Q: What does PBE give for Hf2Ti3N5 (space group R-3m)?
A: The lattice parameter along the a axis is 3.101 Å and the c lattice constant is 37.75 Å.

Task: estimate the rev-vdW-DF2 result for PtAsF (space group P3m1).
Answer: lattice parameter along the a axis 3.450 Å, c lattice constant 4.869 Å, density ρ 9.563 g/cm3, mean distance to the closest neighbouring atom 2.410 Å and mean interlayer d-spacing 4.869 Å

Task: estimate the PBEsol result for oxygen-site nitrogen (site 2 of 4) in SnHf<sub>2</sub>Ba<sub>3</sub>O<sub>9</sub> (space group P4/mmm) (dopant: N, 5.56%).
Answer: lattice parameter along the a axis 4.149 Å, c lattice constant 12.44 Å, mean dopant–neighbour distance over the 2 closest atoms 2.105 Å and change in average atomic volume 0.669 %

Q: What does PBE+D3(BJ) give for CuSnO<sub>2</sub> (space group P4mm)?
A: The lattice parameter along the a axis is 3.859 Å, the density ρ is 5.885 g/cm3 and the mean distance to the closest neighbouring atom is 2.035 Å.

Q: What does PBEsol give for substitutional scandium in alpha-Hf (substitution level 1/36)?
A: The lattice parameter along the a axis is 3.157 Å, the c lattice constant is 4.993 Å, the mean dopant–neighbour distance over the 12 closest atoms is 3.132 Å and the change in average atomic volume is 0.086 %.

Task: estimate the PBEsol result for Ge substituting for P (next to 2 Al and 2 Ga) in Ga4Al4P3As5 (space group Pm) (1 in 6).
Answer: lattice parameter along the a axis 6.803 Å, cell length b 3.955 Å, c lattice constant 13.07 Å, mean dopant–neighbour distance over the 4 closest atoms 2.442 Å and change in average atomic volume 0.865 %

Task: estimate the PBEsol result for scandium-site lead (site 1 of 2) in AlGaSc<sub>2</sub>O<sub>6</sub> (space group R3) (substitution level 1/8).
Answer: lattice parameter along the a axis 5.157 Å, c lattice constant 13.75 Å, mean dopant–neighbour distance over the 6 closest atoms 2.326 Å and change in average atomic volume 1.952 %

Task: estimate the PBE result for gallium-site tin (next to 3 As and 1 Sb) in Ga<sub>2</sub>In<sub>2</sub>As<sub>3</sub>Sb (space group R3m) (dopant: Sn, 12.5%).
Answer: lattice parameter along the a axis 4.346 Å, c lattice constant 42.38 Å, mean dopant–neighbour distance over the 4 closest atoms 2.778 Å and change in average atomic volume 2.080 %

Task: estimate the PBE result for cobalt-site palladium (next to 5 Co, 2 Ge, 3 Ni and 3 Si) in NiCo<sub>3</sub>SiGe (space group Pm) (dopant: Pd, 8.33%).
Answer: lattice parameter along the a axis 5.079 Å, cell length b 3.777 Å, c lattice constant 7.185 Å, mean dopant–neighbour distance over the 13 closest atoms 2.637 Å and change in average atomic volume 2.298 %

Q: What does r²SCAN give for In<sub>5</sub>As<sub>2</sub>Sb<sub>3</sub> (space group R3m)?
A: The lattice parameter along the a axis is 4.515 Å, the c lattice constant is 55.26 Å, the density ρ is 5.561 g/cm3, the mean distance to the closest neighbouring atom is 2.732 Å and the separation of the closest pair of atoms is 2.646 Å.

Task: estimate the PBE+D3(BJ) result for ZrTe<sub>2</sub> (space group P-3m1) (biaxially strained by -0.75% in the (0001) plane).
Answer: lattice parameter along the a axis 3.846 Å and c lattice constant 6.566 Å
Experimentally, unstrained ZrTe2 (CdI2 type, P-3m1) has a = 3.94 Å.

Q: What does PBEsol give for beta-Si<sub>3</sub>N<sub>4</sub>?
A: The lattice parameter along the a axis is 7.625 Å and the c lattice constant is 2.911 Å.
Experiment gives it a = 7.608, c = 2.911 Å (β (hP14)).

Q: What does PBEsol give for HgCd<sub>5</sub>SeTe<sub>5</sub> (space group P1)?
A: The lattice parameter along the a axis is 4.555 Å, the cell length b is 8.734 Å, the c lattice constant is 10.83 Å, the density ρ is 6.136 g/cm3, the mean distance to the closest neighbouring atom is 2.758 Å and the average bond length from Se to its 4 closest atoms is 2.678 Å.

Task: estimate the PBEsol result for PtHfSi (space group Pnma).
Answer: lattice parameter along the a axis 6.525 Å, cell length b 3.865 Å, c lattice constant 7.493 Å, density ρ 14.12 g/cm3, mean distance to the closest neighbouring atom 2.547 Å and separation of the closest pair of atoms 2.461 Å
As measured, it has a = 6.549, b = 3.883, c = 7.506 Å (diffraction, on the paper's own axes).

Task: estimate the PBE+D3(BJ) result for Ga<sub>2</sub>In<sub>6</sub>Se<sub>5</sub>S<sub>3</sub> (space group P3m1).
Answer: lattice parameter along the a axis 3.908 Å and c lattice constant 32.49 Å

Q: What does r²SCAN give for aluminum-site silicon in AlInPAs (space group Pmm2) (substitution level 1/8)?
A: The lattice parameter along the a axis is 4.090 Å, the cell length b is 4.081 Å, the c lattice constant is 5.786 Å, the mean dopant–neighbour distance over the 4 closest atoms is 2.381 Å and the change in average atomic volume is -0.025 %.

Task: estimate the PBEsol result for Hg<sub>6</sub>STe<sub>5</sub> (space group P3m1).
Answer: lattice parameter along the a axis 4.538 Å and c lattice constant 22.22 Å

Task: estimate the PBEsol result for Sn<sub>2</sub>SeTe (space group R-3m).
Answer: lattice parameter along the a axis 4.331 Å and c lattice constant 21.12 Å

Q: What does PBE+D3(BJ) give for sulfur-site iodine (next to 3 Mo) in MoW<sub>3</sub>S<sub>2</sub>Se<sub>6</sub> (space group P3m1) (substitution level 1/6)?
A: The lattice parameter along the a axis is 3.256 Å, the c lattice constant is 25.52 Å, the mean dopant–neighbour distance over the 3 closest atoms is 2.762 Å and the change in average atomic volume is 1.667 %.

Task: estimate the PBEsol result for NbC (space group I4/mmm) (biaxially strained by +1.6% in the (001) plane).
Answer: lattice parameter along the a axis 3.196 Å and c lattice constant 4.424 Å

Task: estimate the PBE+D3(BJ) result for alpha-TiNI (space group Pmmn).
Answer: lattice parameter along the a axis 3.503 Å, cell length b 3.947 Å and c lattice constant 8.860 Å
Experimentally, it has a = 3.515, b = 3.941 Å (quoted experiment, on the paper's own axes).

Q: What does r²SCAN give for silicon-site arsenic (site 5 of 5) in CSi<sub>5</sub> (space group P-6m2) (substitution level 1/30)?
A: The lattice parameter along the a axis is 3.592 Å, the c lattice constant is 18.02 Å, the mean dopant–neighbour distance over the 4 closest atoms is 2.353 Å and the change in average atomic volume is 0.611 %.

Task: estimate the PBEsol result for tin-site aluminum (6-fold site) in Sn<sub>2</sub>AuPd<sub>2</sub> (space group P3m1) (substitution level 1/12).
Answer: lattice parameter along the a axis 4.417 Å, c lattice constant 5.586 Å, mean dopant–neighbour distance over the 6 closest atoms 2.599 Å and change in average atomic volume -1.472 %

Task: estimate the PBE+D3(BJ) result for tin incorporated on the antimony sublattice (Sn_Sb) (3-fold site) in Sb2SSeTe (space group #160) (site fraction 1/14).
Answer: lattice parameter along the a axis 4.055 Å, c lattice constant 28.28 Å, mean dopant–neighbour distance over the 3 closest atoms 2.723 Å and change in average atomic volume -0.493 %